Task: estimate the HSE06 result for wolframite-type NiMoO4 (space group P2/c) (at 5 GPa).
Answer: theoretical band gap 2.98 eV
Experimentally, NiMoO4 (P2/c) at ambient pressure has a band gap of 1.7 eV (polycrystal, 295 K, optical reflectance edge).

Q: What does MACE-MPA-0 (machine-learned potential) give for RbAg2AuS2 (space group C2/m) (C2/m order with 33% unlike pairs)?
A: The shear modulus (Hill average) is 4.02 GPa, the Young's modulus (Hill average) is 10.94 GPa, the highest zone-centre vibration of the computed cell is 358.1 cm⁻¹, the energy relative to the C2/m order with 67% unlike pairs is 7.531 meV/atom, the Poisson's ratio (Hill average) is 0.360 and the longitudinal speed of sound in a polycrystal is 1.918 km/s.

Q: What does PET-MAD-S 1.6 (machine-learned potential) give for rhombohedral CsCuF₆ (space group R3̄)?
A: The bulk modulus is 12 GPa.

Task: estimate the r²SCAN result for PbS (space group Pm-3m).
Answer: lattice constant a 3.637 Å, density 8.261 g/cm³, mean distance to the nearest neighbour 3.149 Å, shortest distance from S to its first shell of neighbours 3.149 Å and longest distance from S to its first shell of neighbours 3.149 Å
In the lab, PbS (cubic, Fm-3m) shows a density of 7500 kg/m³ (299 K).

Task: estimate the MACE-MPA-0 (machine-learned potential) result for W5VN6 (space group P3m1) (remark: doubtful: the cell is unstable against strain in DFT).
Answer: bulk modulus 197 GPa

Task: estimate the r²SCAN result for CsTlTaCl6 (space group P3m1) (-3% biaxial strain in the (0001) plane).
Answer: volume 27.9 Å³/atom

Q: What does HSE06 give for cubic S₃SnSr (space group Pm3̄m)?
A: The energy of formation is -0.85 eV/atom.

Q: What does PBEsol give for tetragonal BaO₆SrZr₂ (space group I4̄2m)?
A: The energy of formation is -3.38 eV/atom.

Q: What does SevenNet-l3i5 (machine-learned potential) give for BaCaRuInO6 (space group F-43m) (remark: not the ground state)?
A: The energy of formation is -1.81 eV/atom.

Q: What does OFR2 give for orthorhombic Nb₂NiV (space group Ama2)?
A: The theoretical band gap is 0.00 eV.

Q: What does SevenNet-l3i5 (machine-learned potential) give for Ni5Cu (space group P-6m2) (-1.5% biaxial strain in the (0001) plane)?
A: The energy relative to the unstrained cell is 5.775 meV/atom and the mean in-plane stress, positive in tension is -5.841 GPa.

Task: estimate the MS2 result for zircon-type ytterbium orthoarsenate (-3% uniaxial strain along [001]).
Answer: mean electron mass 0.41 m_e

Q: What does PBEsol give for Ba2ZnSeO6 (space group Fm-3m) (+2.4% uniaxial strain along [001])?
A: The volume is 12.7 Å³/atom.

Q: What does PET-OMat-S (machine-learned potential) give for tetragonal Al₃CuRu (space group I4mm) (remark: without LO-TO splitting)?
A: The top optical phonon is 408 cm-1.

Task: estimate the r²SCAN result for Ba2MnZn2As2O2 (space group I4/mmm) (spins alternating (001) planes) (remark: doubtful: it includes the strain energy of another functional's geometry).
Answer: energy relative to the ferromagnetic start -1.29 meV per Mn atom

Task: estimate the PBEsol result for monoclinic Fe₁₀Si (space group C2/m) (spins alternating (010) planes) (remark: doubtful: the cells may differ in a second way, such as a distortion that only some of them made, so their differences needn't come from the stated change).
Answer: density of states within about 0.4 eV of the Fermi level 1.338 states/eV per atom, largest spin moment on one atom 1.488 μB and energy relative to the ferromagnetic start 56.03 meV per Fe atom

Task: estimate the PBEsol result for orthorhombic FeNi₁₄Pt (space group Amm2) (-2.25% biaxial strain in the (100) plane, other dimensions held).
Answer: density of states within about 0.4 eV of the Fermi level 1.404 states/eV per atom, spin polarisation near the Fermi level -55.88 %, largest spin moment on one atom 2.646 μB, energy relative to the unstrained cell 19.99 meV/atom and mean in-plane stress, positive in tension -14.23 GPa

Task: estimate the PET-MAD-S 1.6 (machine-learned potential) result for orthorhombic BeGe₂HgN₄ (space group C222).
Answer: energy of formation 0.65 eV/atom

Q: What does r²SCAN+rVV10 give for trigonal S₃Sn₂Te₅Ti₂ (space group P3m1)?
A: The energy of formation is -0.48 eV/atom.

Task: estimate the GW (G₀W₀@PBE) result for orthorhombic Pb₅S₃Se₂ (space group Immm).
Answer: theoretical smallest direct gap 0.599 eV

Q: What does HSE06 give for monoclinic Cd₂K₂SSeTe (space group Cm)?
A: The theoretical smallest direct gap is 2.187 eV.

Q: What does B1WC give for trigonal AlAs₂Ga₂Sb (space group P3m1)?
A: The theoretical smallest direct gap is 0.295 eV.

Q: What does PBEsol+DMFT give for rhombohedral FeIr₄ (space group R3̄m)?
A: The largest lasting moment of a d shell in the paramagnet is 2.069 μB and the largest instantaneous moment of a d shell is 2.561 μB.

Q: What does PBEsol give for hexagonal silicon(IV) oxide (SiO₂) (space group P6₂22)?
A: The lowest optical phonon at the zone centre (negative if imaginary) is -64.22 cm⁻¹, the mean electronic relative permittivity is 2.382, the long-wavelength refractive index (mean over directions) is 1.543 and the birefringence (extraordinary less ordinary index) is 0.006.
In experiments on it, the refractive index is 1.54 (high (β) quartz, at 589 nm, average over directions, high-temperature form) and the size of the birefringence is 0.0066 (β-quartz, at 589 nm). In experiments on SiO2 (amorphous), the electronic permittivity is 2.15 (high-frequency dielectric constant).